Computed values

rhombohedral YAlO3 (yttrium monoaluminate) in R32, #155, under an applied pressure of 6 GPa | PBEsol | mean atomic volume: 11 Å³ per atom [experimental value: YAlO3 (P63/mmc) at ambient pressure: volume 12.34 Å³/atom (diffraction)]
monoclinic ordered Ge0.25Si0.75O2 in P2/m, #10, (010)-plane biaxial strain: -1% | rigid-ion Morse (force field) | mean atomic volume: 9 Å³ per atom
orthorhombic tin bismuth niobium oxide (Sn2BiNbO6) in Pmm2, #25 | PBEsol | mean atomic volume: 16 Å³ per atom
tetragonal Mn-Fe-Pt-Ni compound MnFePtNi5 in P4/mmm, #123, (100)-plane biaxial strain: -1% | PBEsol | mean atomic volume: 11 Å³ per atom